DFT results

crystal & space group & system & theory & remark & volume [Å³ per atom] & experimental value \\
\hline
tetragonal SeO$_2$ & No. 135 & (001) biaxial strain, ε = -3% & rVV10 & - & 14.3 & unstrained SeO2 (P42/mbc): volume = 14.58 Å³/atom (139 K, diffraction) \\
orthorhombic In$_2$CuCo & No. 44 & - & HSE06 & doubtful: the cell isn't fully relaxed & 18.1 & - \\
orthorhombic MgSiN$_2$ & - & +1.2% strain applied along the [100] axis & r²SCAN & - & 10.7 & - \\
Ti3Pd5 & P4/mmm & - & N12 & - & 15.2 & - \\
orthorhombic Ni$_2$PtCo & No. 22 & - & PBEsol & - & 11.7 & - \\
tetragonal In$_2$CdSe$_4$ & No. 87 & - & HSE06 & - & 30.2 & - \\
trigonal ordered Hg$_{0.125}$Zn$_{0.875}$Se & No. 156 & - & PBEsol & - & 23.1 & - \\
L12 FePt3 & Pm-3m & -1.6% biaxial strain in the (001) plane & r²SCAN & not the ground state & 14.5 & unstrained FePt3 (Pm-3m): volume = 14.42 Å³/atom (diffraction) \\
tetragonal Zn$_2$HfY & No. 123 & - & LDA & - & 18.6 & - \\
LiInF4 & Cmmm & - & PET-MAD-S 1.6 (machine-learned potential) & - & 12.1 & LiInF4 (Pbcn): volume = 11.54 Å³/atom (diffraction) \\
cubic Ir$_7$Ti & No. 225 & (001) biaxial strain, ε = -2% & GFN1-xTB (tight binding) & - & 14.6 & - \\
trigonal ordered Ga$_{0.5}$Al$_{0.5}$P$_{0.5}$Sb$_{0.5}$ & No. 156 & - & PET-OMat-S (machine-learned potential) & - & 25.1 & - \\
tetragonal Ga$_3$P$_2$As & No. 119 & (001) biaxial strain, ε = -1% & SCAN & - & 20.8 & - \\
tetragonal NiPtCaSi$_2$ & No. 119 & - & r²SCAN & - & 16.3 & - \\
Au2CdI4 & I-42m & - & PET-OMat-S (machine-learned potential) & - & 39.1 & - \\
cubic ZnBe$_3$Se$_4$ & No. 215 & (110) biaxial strain, ε = +1.5% & r²SCAN & - & 19.0 & - \\
monoclinic Ba$_2$N$_2$H & No. 15 & (001) biaxial strain, ε = -1% & PBEsol & - & 19.6 & - \\
tetragonal LiN$_3$ & No. 140 & - & r²SCAN & - & 10.5 & - \\
tetragonal V$_2$Mo & No. 141 & - & r2SCAN+SOC & - & 14.2 & - \\
CsNbCl6 & R-3 & at 4 GPa & r2SCAN-L & - & 24.4 & - \\
tetragonal ordered ZrSi$_{0.5}$Ge$_{0.5}$O$_4$ & No. 119 & - & LDA & - & 11.1 & - \\
tetragonal ordered Cd$_{0.5}$Zn$_{0.5}$GeAs$_2$ & No. 82 & - & LDA & - & 23.0 & - \\
monoclinic Cu$_3$Ag$_2$ & No. 12 & - & EAM (force field) & - & 14.4 & - \\
monoclinic CdGe$_2$Br$_6$ & No. 12 & - & r2SCAN+rVV10+SOC & - & 29.1 & - \\
orthorhombic ordered ZnSe$_{0.6}$Te$_{0.4}$ & No. 44 & - & SevenNet-0+D3(BJ) (machine-learned potential) & - & 24.8 & - \\
orthorhombic Zn$_2$CdS$_2$Se & No. 44 & - & HSE06 & - & 22.7 & - \\
trigonal SnGa$_2$Ni$_2$ & No. 164 & (0001) biaxial strain, ε = -3% & PBEsol & - & 14.6 & - \\
cubic SnZrRa$_2$O$_6$ & No. 225 & (001) biaxial strain, ε = +1% & PBEsol & - & 14.9 & - \\
HfPdNiGa & F-43m & - & PBEsol & - & 14.8 & - \\
rhombohedral AlAu$_2$Sr & No. 166 & - & PBEsol & - & 23.2 & - \\
orthorhombic ordered Sc$_{0.4}$Ga$_{0.6}$N & No. 44 & - & PBEsol & - & 12.5 & - \\
tetragonal CdBeSi$_2$As$_4$ & No. 82 & -1.5% strain applied along the [001] axis & PBEsol & - & 21.0 & - \\